Calculated properties

cubic ZrAl3 (same cell size and shape as ZrPt3) was studied in r²SCAN-L, where its density of states within about 0.2 eV of the Fermi level equals 0.453 states/eV per atom and its mean Fermi velocity equals 7.155 10⁵ m/s. Within GGA-PBEsol, HfZr5Rh4Cu2 (I4mm) is found to have a bulk modulus of 164 GPa. Within HSE, InCdGaF6 (P312) (+1.2% (0001) biaxial strain) is found to have a calculated smallest direct gap of 3.887 eV. Experimentally, NaCaAsO4 (Pnma) has a volume of 14.32 Å³/atom (173 K, diffraction). Within DFT-LDA, NaCaAsO4 (I-4) is found to have a volume of 16.6 Å³ per atom. Nb2O2IBr3 (P1) was studied in r²SCAN+D3(BJ), where its volume equals 24.0 Å³ per atom. Within DD-RSH-CAM+SOC, CdHgZn2S4 (R3m) is found to have a calculated smallest direct gap of 2.123 eV. Within MACE-MPA-0 (machine-learned potential), Hf3Rh3Ni2B (P-62m) is found to have a shear modulus (Hill average) of 69.45 GPa, a Young's modulus (Hill average) of 185.6 GPa, an elastic constant C11 of 307.1 GPa, an elastic constant C12 of 151.9 GPa, an elastic constant C13 of 142.8 GPa and an elastic constant C33 of 231.1 GPa. Within SevenNet-l3i5 (machine-learned potential), Ti3MoSi2 (Cmmm) is found to have a shear modulus (Hill average) of 37.43 GPa, a Young's modulus (Hill average) of 103.1 GPa, a Poisson's ratio (Hill average) of 0.377, a longitudinal speed of sound in a polycrystal of 5.907 km/s, a transverse speed of sound in a polycrystal of 2.627 km/s and an elastic Debye temperature of 357.2 K. TiCr3 (Immm) was studied in HSE, where its lowest optical phonon at the zone centre (negative if imaginary) equals 200.0 cm⁻¹. CsCl-type RhIn (-0.8% (110) biaxial strain) was studied in r²SCAN, where its density of states within about 0.2 eV of the Fermi level equals 0.567 states/eV per atom, its mean Fermi velocity equals 4.236 10⁵ m/s, its energy relative to the unstrained cell equals 1.731 meV/atom and its mean in-plane stress, positive in tension equals -2.171 GPa. ZrAuCuIn (F-43m) was studied in HSE, where its elastic constant C44 equals 68.27 GPa and its Poisson's ratio (Hill average) equals 0.359. BaAg3In (I4mm) was studied in DFT-LDA, where its density of states within about 0.2 eV of the Fermi level equals 0.440 states/eV per atom. Y2Pd2O5 (P42/m) was studied in SCAN+rVV10, where its energy of formation equals -2.56 eV per atom. Al2NP (P3m1) was studied in vdW-DF3-opt1, where its lowest optical phonon at the zone centre (negative if imaginary) equals 146.4 cm⁻¹. Within r²SCAN, Pb3ZnSe2Te2 (R-3m) (remark: doubtful: the gap is so narrow that the bands may be inverted) is found to have a hole mass (harmonic mean over directions) of 0.190 m_e. Within r²SCAN, SrNi2Cd (R-3m) is found to have a density of 6.158 g/cm³, a mean distance to the nearest neighbour of 2.618 Å, a lattice constant a of 4.376 Å, a lattice constant c of 15.48 Å and a mean distance from the Sr site to its 2 nearest neighbours of 2.848 Å. Within HSE, Fe2Co2Al (R-3m) (remark: without LO-TO splitting) is found to have a top optical phonon of 335 cm⁻¹. Within SG4, CsAlTe2 (I4/mcm) is found to have a bulk modulus of 18 GPa. Within GGA-PBEsol, AgCd2InS4 (I-42m) is found to have a volume of 24.3 Å³ per atom. CrNi2Ag (P4/mmm) (at 5 GPa) was studied in r²SCAN+SOC, where its density of states within about 0.2 eV of the Fermi level equals 0.822 states/eV per atom and its mean Fermi velocity equals 3.425 10⁵ m/s. Within HSE, C5Si3 (Pm) is found to have a volume of 9.1 Å³ per atom. Within LAK, TaSn (P213) is found to have a volume of 20.7 Å³ per atom. Within PET-OMAD-S (machine-learned potential), Pb4SnSTe4 (R3m) is found to have an elastic constant C44 of 41.51 GPa, a Poisson's ratio (Hill average) of 0.289, a longitudinal speed of sound in a polycrystal of 2.980 km/s, a transverse speed of sound in a polycrystal of 1.624 km/s and an elastic Debye temperature of 171.1 K. Within GGA-PBEsol, Ba2CuSeO6 (Fm-3m) is found to have a net moment of 0.10 μB per atom.